## rock-salt PbSe
GGA-PBEsol results
volume: 28 Å³ per atom
measured: volume 28.71 Å³/atom (diffraction)

## AlB2-type VB2 in P6/mmm
PBE+SOC results
density of states within about 0.2 eV of the Fermi level: 0.407 states/eV per atom
mean Fermi velocity: 4.907 10⁵ m/s

## wurtzite ZnO in P63mc, at 10 GPa
PET-OMAD-S (machine-learned potential) results
volume: 11 Å³ per atom
measured: ZnO (P63mc) at ambient pressure: volume 11.90 Å³/atom (298 K, diffraction)

## AuO2 in Fd-3m
MACE-MPA-0 (machine-learned potential) results
bulk modulus: 99 GPa

## Hf₂N₂O in Cmc2₁, #36
PW91 results
theoretical smallest direct gap: 3.479 eV

## rock-salt SnTe, P = 1.5 GPa
PW91 results
volume: 32 Å³ per atom
measured: SnTe (Fm-3m) at ambient pressure: volume 31.45 Å³/atom (diffraction)

## AlBN₂ in P3m1, #156, under biaxial strain of -1% in the (0001) plane
GGA-PBEsol results
static dielectric constant: 10

## LaYAl₂O₆ in I-42m, #121, ε = +1% along [001], all other strain components zero
SevenNet-l3i5 (machine-learned potential) results
energy relative to the unstrained cell: 1.150 meV/atom
uniaxial stress, positive in tension: 3.384 GPa

## Hf₂ZrS₆ in C2/m, #12
PBE+D3(BJ) results
volume: 22 Å³ per atom

## AuSn8Sb in C222, -1.6% biaxial strain in the (001) plane
r²SCAN results
lattice constant a: 6.414 Å
lattice constant b: 12.33 Å
lattice constant c: 6.888 Å
density: 7.732 g/cm³
mean distance to the nearest neighbour: 2.929 Å
shortest distance from Au to its first shell of neighbours: 2.878 Å

## Se in P3₁21, #152
r²SCAN+D4 results
remark: doubtful: it relaxed to a cell whose proportions differ from the given one's by over 8%
elastic constant C33: 86.88 GPa
elastic constant C44: 19.74 GPa
Poisson's ratio (Hill average): 0.266
longitudinal speed of sound in a polycrystal: 2.572 km/s
transverse speed of sound in a polycrystal: 1.452 km/s
elastic Debye temperature: 159.2 K
measured: C33 76.1 GPa (trigonal, single crystal, 298 K), C44 18.3 GPa (at room temperature, on a single crystal), Poisson's ratio 0.27, longitudinal speed of sound 3350 m/s, or 3.35 km/s (293 K), Debye temperature 150 K (hexagonal, low-temperature value); Se (amorphous): transverse speed of sound 0.96 km/s (290 K)

## Sr₂Sn₂VO₆ in Cmce, #64
r²SCAN results
theoretical gap between filled and empty bands at the mesh's k-points, which can be wider than the band gap (0 if under 0.1 eV): 0.00 eV

## Sn₃Bi₂ in Pn-3m, #224
MACE-MPA-0 (machine-learned potential) results
volume: 40 Å³ per atom

## TiWTaC₃ in C2/c, #15
PET-OMat-S (machine-learned potential) results
highest zone-centre vibration of the computed cell: 705.2 cm⁻¹
energy relative to the Imm2 order: 0.597 meV/atom

## A-type Y₂O₃ in P-3m1, #164, [11-20], [0001] shear strain component = +1.5%
HSE06@PBE results
theoretical smallest direct gap: 6.356 eV
measured: unstrained Y2O3 (cubic, Ia-3): band gap 5.6 eV

## TiV₂NbO₈ in C2/m, #12
HSE results
net magnetic moment: 0.2 μB per atom

## RuCo₅ in Amm2, #38, under biaxial strain of +1.5% in the (100) plane
GGA-PBEsol results
longest distance from Co to its first shell of neighbours: 2.617 Å
strain normal to the (100) plane: -0.909 %

## ordered Sc₀.₅Al₀.₅N in R-3m, #166, under biaxial strain of +3.6% in the (10-10) plane
MACE-MPA-0 (machine-learned potential) results
volume: 11 Å³ per atom

## fcc Ti
GGA-PBEsol results
volume: 17 Å³ per atom
measured: Ti (P63/mmc): volume 17.64 Å³/atom (diffraction)

## HfPtS4 in P2/m
PBE+D3(BJ) results
volume: 20 Å³ per atom

## NbS₂Cl₂ in C2/m, #12
LDA results
hole mass (harmonic mean over directions): 1.892 m_e

## CsCuCl₃ in C222₁, #20
GGA-PBEsol results
hole mass (harmonic mean over directions): 2.159 m_e

## TaTiRu₂Rh₂Co₂ in Pmmm, #47
r²SCAN results
density of states within about 0.2 eV of the Fermi level: 0.937 states/eV per atom

## alpha-cristobalite SiO2 in P41212
GGA-PBE results
energy relative to the C2 structure: -38.19 meV/atom

## SiPCl in P1, -0.8% uniaxial strain along [001]
PBE+D3(BJ) results
remark: doubtful: it relaxed to a cell whose proportions differ from the given one's by over 8%
mean electron effective mass: 0.85 electron masses

## K₄SbTaO₆ in P3, #143, -3% axial strain in the [0001] direction
HSE06@PBE results
theoretical smallest direct gap: 4.456 eV

## Ge-I
LDA results
remark: doubtful
density of states within about 0.2 eV of the Fermi level: 0.018 states/eV per atom

## Na2Co2Si2O7 in Ama2
PBE+U results
volume: 13 Å³ per atom

## ordered Sr₀.₅Ca₀.₅F₂ in R-3m, #166, under biaxial strain of +1.5% in the (0001) plane
PET-OMAD-S (machine-learned potential) results
volume: 15 Å³ per atom

## Al3P2As in Imm2
GGA-PBE results
volume: 22 Å³ per atom

## ordered W₀.₇₅Mo₀.₂₅Ge₀.₂₅Si₁.₇₅ in Pm, #6, under biaxial strain of -2% in the (010) plane
r²SCAN results
volume: 13 Å³ per atom

## InAl₅As₆ in P3m1, #156, [1-100], [11-20] shear strain component = +3.6%
GGA-PBEsol results
remark: without LO-TO splitting
highest zone-center phonon frequency: 379 cm⁻¹